Calculated properties

## TaNbC$_{2}$ (R-3m), on the lattice of HfNbC2
PBE results
avg. NN distance r$_{NN}$: 2.276 angstrom
mean distance d$_{avg}$ of the 6 nearest atoms from the Ta site: 2.270 angstrom

## rubidium hexafluorostannate (P-3m1)
PBE results
mass density: 4.086 g cm⁻³
avg. NN distance r$_{NN}$: 2.232 angstrom
length of lattice vector a: 6.186 angstrom
c-axis length: 4.949 angstrom
mean distance d$_{avg}$ of the 6 nearest atoms from the Sn site: 2.010 angstrom

## Sr$_{2}$HfTiO$_{6}$ (P4/mmm), -2% biaxial strain in the (001) plane
PBEsol results
strain energy per atom: 14.42 meV per atom
direction-averaged in-plane stress σ$_{ip}$ (positive for tension): -9.146 GPa

## cubic LAO (Pm-3m), +1% uniaxial strain along [110]
PBE results
atomic volume: 11.1 A^3/atom
measured: unstrained LaAlO3 (Pm-3m): volume 11.08 Å³/atom (diffraction)

## GeTi$_{3}$O$_{8}$ (P-4m2)
PBE results
lowest optical-branch frequency at the BZ center (negative for an imaginary mode): 71.76 1/cm
orientationally averaged electronic relative permittivity ε$_{r}$,∞: 6.043
static refractive index n(0) averaged over directions: 2.458
extraordinary minus ordinary refractive index: -0.052

## yttrium thiophosphate (I-4)
PET-OMAD-S (machine-learned potential) results
atomic volume: 22.1 A^3/atom
measured: YPS4 (I41/acd): volume 22.47 Å³/atom (diffraction)

## Mg$_{4}$SSe$_{2}$Te (Cm)
LDA results
formation enthalpy: -1.20 eV atom⁻¹

## InSbSeTe$_{2}$, freestanding sheet, on the lattice of BiSbSeTe2
HSEsol results
calculated E$_{g}$^dir: 1.156 eV

## NiRhAl$_{2}$ (P4/mmm)
r2SCAN results
near-Fermi-level density of states (DOS, window half-width ≈ 0.2 eV): 0.404 states/eV per atom
average v$_{F}$: 4.926 10⁵ m/s

## TiTaVSi$_{6}$ (P2), +3% uniaxial strain along [010]
r2SCAN results
length of lattice vector a: 4.645 angstrom
b: 6.673 angstrom
c-axis length: 4.670 angstrom
mass density: 5.921 g cm⁻³
avg. NN distance r$_{NN}$: 2.566 angstrom
minimum distance from Ta to its nearest neighbors: 2.636 angstrom

## Ga$_{2}$BSb$_{3}$ (P3m1)
PBE+D3(BJ) results
formation enthalpy: 0.20 eV atom⁻¹

## Sr$_{2}$MnReBi$_{4}$ (I-4m2)
LDA results
net spin moment: 0.33 μB per atom

## MnGa2O4 (Fd-3m)
r2SCAN results
calculated E$_{g}$^dir: 1.755 eV

## B2 nickel monoaluminide
PBE results
near-Fermi-level density of states (DOS, window half-width ≈ 0.2 eV): 0.426 states/eV per atom
average v$_{F}$: 6.892 10⁵ m/s

## WVMo$_{2}$O$_{8}$ (Pmmm)
PBEsol results
remark: doubtful: it includes the strain energy of another functional's geometry
formation enthalpy: -2.07 eV atom⁻¹

## Pt$_{2}$Co$_{2}$SiGe$_{3}$ (Pm)
PET-OMat-S (machine-learned potential) results
lowest optical-branch frequency at the BZ center (negative for an imaginary mode): 75.28 1/cm

## B$_{2}$NP (Cm), +2.4% uniaxial strain along [001]
GFN1-xTB (tight binding) results
strain energy per atom: 6.853 meV per atom
uniaxial stress (tension positive): 9.512 GPa

## theta-aluminum oxide, +0.8% biaxial strain in the (001) plane
PBEsol results
atomic volume: 9.6 A^3/atom
measured: unstrained Al2O3 (C2/m): volume 9.37 Å³/atom (diffraction)

## gamma-gallium(II) selenide (R3m), -3% biaxial strain in the (0001) plane
PBE+D3(BJ) results
remark: without LO-TO splitting
highest optical phonon frequency at Γ: 314 1/cm
measured: unstrained GaSe (γ, R3m): highest zone-centre phonon 307.4 cm⁻¹ (single crystal, 298 K, A1 mode, Raman scattering)

## TaIrAl$_{2}$ (I-4m2), +1.2% uniaxial strain along [110]
PBEsol results
length of lattice vector a: 3.887 angstrom
c-axis length: 8.045 angstrom
mass density: 11.67 g cm⁻³
avg. NN distance r$_{NN}$: 2.731 angstrom
minimum distance from Al to its nearest neighbors: 2.731 angstrom
distance from aluminum to the furthest atom in its first coordination sphere: 2.797 angstrom

## SnPb$_{2}$SiGe$_{4}$ (Amm2), +1.5% biaxial strain in the (010) plane
LDA results
atomic volume: 27.0 A^3/atom

## PbRuO3 (Pm-3m), on the lattice of BaRuO3
r2SCAN results
B$_{0}$: 151 GPa
measured: unstrained PbRuO3 (orthorhombic perovskite Pbnm, Pnma): bulk modulus 189.8 GPa (powder, 300 K, synchrotron XRD in diamond anvil cell)

## Cd$_{2}$SSe (Pmc2$_{1}$)
WC results
remark: doubtful: it includes the strain energy of another functional's geometry
configurational energy (Cm ordering taken as zero): -2.529 meV per atom

## ScB$_{3}$O$_{6}$ (C2)
MACE-MPA-0 (machine-learned potential) results
atomic volume: 11.9 A^3/atom

## ScInGaN3 (C2/m)
r2SCAN+rVV10+SOC results
remark: doubtful: it includes the strain energy of another functional's geometry
configurational energy (Imm2 ordering taken as zero): -8.265 meV per atom

## Al4Te2SeS (P3m1), at 8 GPa
GW (G0W0 from PBEsol) results
calculated E$_{g}$^dir: 2.156 eV

## YRu$_{3}$Al$_{2}$ (P6/mmm)
PBEsol results
length of lattice vector a: 5.418 angstrom
c-axis length: 3.917 angstrom
mass density: 7.439 g cm⁻³
avg. NN distance r$_{NN}$: 2.610 angstrom

## Si$_{4}$GeC$_{3}$ (P-43m), -2% biaxial strain in the (001) plane
PBE results
atomic volume: 12.5 A^3/atom

## TaV$_{3}$C$_{4}$ (Pm-3m)
PBEsol results
atomic volume: 9.4 A^3/atom

## Zr2Co2AsSb (R3m)
PBE results
electron effective mass: 2.02 m_e

## GeSiC$_{2}$ (R3m)
PBEsol results
lowest optical-branch frequency at the BZ center (negative for an imaginary mode): 202.9 1/cm

## NaRb$_{3}$H$_{4}$ (Pmmm)
PET-OMat-S (machine-learned potential) results
atomic volume: 24.3 A^3/atom